Calculated properties

crystal & space group & system & method & remark & result & experiment \\
\hline
C$_{16}$H$_{6}$F$_{4}$N$_{2}$O$_{2}$ & P2$_{1}$/c & - & HSE06+D3(BJ) & - & volume 10.5 Å³/atom & volume 10.29 Å³/atom (100 K, diffraction) \\
monoclinic Ba$_{2}$BiTaO$_{6}$ & - & -4.5% uniaxial deformation along [010], cell otherwise fixed & PET-OMat-S+D3(BJ) (machine-learned potential) & - & energy relative to the unstrained cell 22.11 meV/atom; uniaxial stress, positive in tension -10.34 GPa & - \\
CBrN & I4mm & at p = 4 GPa & rVV10 & - & volume 19.6 Å³/atom & - \\
Ba$_{2}$NiPtS$_{6}$ & P3m1 & - & PBEsol+DMFT & - & largest lasting moment of a d shell in the paramagnet 0.000 μB; largest instantaneous moment of a d shell 1.094 μB & - \\
Cs2NaSbClF5 & I4mm & - & PBEsol & - & theoretical smallest direct gap 3.983 eV & - \\
TaMoS$_{2}$Se$_{2}$ & - & 2D form, uniaxial Δa/a$_{0}$ = +1%, with a the shortest lattice vector & PBEsol & doubtful & work function 5.87 eV & - \\
Rh$_{8}$Co & I4/mmm & at p = 2 GPa & PBEsol & doubtful & largest spin moment on one atom 1.474 μB & - \\
C$_{4}$O$_{2}$Se$_{4}$ & P2$_{1}$/c & - & r2SCAN+D4 & - & theoretical smallest direct gap 2.747 eV & - \\
C$_{10}$H$_{8}$N$_{2}$S & P$\bar{1}$ & at p = 1.5 GPa & HSE06+D3(BJ) & - & theoretical band gap 3.91 eV & - \\
Fr4AuBr3 & Cmmm & - & PET-MAD-S 1.6+D3(BJ) (machine-learned potential) & doubtful: it relaxed to a cell whose proportions differ from the given one's by over 8%; without LO-TO splitting & top optical phonon 73 cm-1 & - \\
bismuth monoiodide & Pm$\bar{3}$m & - & LDA (VWN) & - & theoretical band gap 0.00 eV & BiI (C2/m): band gap 0.17 eV (roughly, a direct gap, at 80 K, by angle-resolved photoemission, on a single crystal) \\
Lu$_{2}$CoCuO$_{6}$ & R$\bar{3}$ & using the La$_{2}$CoCuO$_{6}$ cell parameters & r2SCAN & doubtful & largest spin moment on one atom 0.760 μB & - \\
Ru$_{7}$Co$_{3}$ & P$\bar{6}$m2 & - & LDA & - & theoretical band gap 0.00 eV & - \\
ZnIr2Ge & Fm-3m & - & AM05 & doubtful: it includes the strain energy of another functional's geometry & energy of formation -0.21 eV/atom & - \\
In$_{2}$PSb & P$\bar{4}$m2 & at p = 3 GPa & optB88-vdW & - & density of states within about 0.2 eV of the Fermi level 0.389 states/eV per atom; mean Fermi velocity 9.746 10⁵ m/s & - \\
AuInSSe & P4mm & - & PBEsol & - & energy of formation -0.20 eV/atom & - \\
Sc2Rh4ZnAl & R-3m & - & PBEsol & - & volume 14.5 Å³/atom & - \\
Al$_{6}$C$_{3}$N$_{2}$ & R$\bar{3}$m & at p = 3 GPa & PBEsol & - & volume 11.0 Å³/atom & Al6C3N2 (R-3m) at ambient pressure: volume 11.08 Å³/atom (diffraction) \\
Na4Si3Ge & Pmm2 & - & AM05 & doubtful: it includes the strain energy of another functional's geometry & energy of formation 0.04 eV/atom & - \\
TaSn3S7Te & P3m1 & - & LDA & doubtful: it includes the strain energy of another functional's geometry & energy of formation -0.42 eV/atom & - \\
CaSn$_{3}$ & Pm$\bar{3}$m & - & MS2 & doubtful & density of states within about 0.2 eV of the Fermi level 0.376 states/eV per atom; mean Fermi velocity 5.288 10⁵ m/s & - \\
AuSbSn & R-3m & - & BEEF-vdW & - & density of states within about 0.2 eV of the Fermi level 0.422 states/eV per atom & - \\
Fe2Rh5Pt & I4/mmm & +3% biaxial strain in the (001) plane & optB86b-vdW & - & net moment 0.98 μB/atom & - \\
MnP-type nickel germanide & - & applied [100]–[001] shear of +1.2% & SOGGA11 & - & density of states within about 0.2 eV of the Fermi level 0.326 states/eV per atom & - \\
TiCo$_{8}$ & I4/mmm & -0.8% uniaxial deformation along [001] & PBEsol & - & theoretical band gap 0.00 eV & - \\
YHf2N3 & I4/mmm & - & LDA & - & density of states within about 0.2 eV of the Fermi level 0.241 states/eV per atom & - \\
Sn$_{2}$GeSeTe$_{2}$ & P3m1 & biaxially strained by -3% in the (0001) plane, cell otherwise fixed & HSE06 & doubtful: the gap is so narrow that the bands may be crossed or inverted & theoretical band gap 0.10 eV & - \\
Mo$_{4}$TeS$_{7}$ & R3m & - & rev-vdW-DF2 & - & energy of formation -0.93 eV/atom & - \\
LaZr$_{2}$Ir$_{2}$ & I4/mmm & - & r2SCAN+rVV10 & - & density of states within about 0.2 eV of the Fermi level 0.743 states/eV per atom & - \\
CSi$_{5}$ & R32 & +1% biaxial strain parallel to (0001) & r2SCAN & - & energy relative to the unstrained cell 3.109 meV/atom; mean in-plane stress, positive in tension 3.037 GPa & - \\
In2GaBNP3 & P1 & +1% biaxial strain in the (010) plane & PBEsol & doubtful: the gap is so narrow that the bands may be inverted & mean electron mass 0.18 m_e & - \\
Co4NiPt4Cu & Cm & at 4.5 GPa & PBEsol & - & volume 12.4 Å³/atom & - \\